Formula  Symmetry  Functional  Mean atomic volume [Å³ per atom]  measured
Cs2RbYF6  C2/c  DFT-r2SCAN  24.2  Cs2RbYF6 (Fm-3m): volume 22.29 Å³/atom (diffraction)
V4Al  I4/m  DFT-r2SCAN  14.1  -